First-principles data

Calculations on Li5Sn2 [R-3m] with PET-OMat-S (machine-learned potential) yield a cell volume per atom of 18.1 Å³/atom. In experiments on Li5Sn2 (R-3m), the volume is 18.37 Å³/atom (diffraction).
With DFT-PBEsol, we obtain for sphalerite-type cadmium(II) selenide (biaxial ε∥ = -0.8%, (001) plane) a cell volume per atom of 28.1 Å³/atom. Measurements on unstrained CdSe (P63mc) find a volume of 28.05 Å³/atom (diffraction).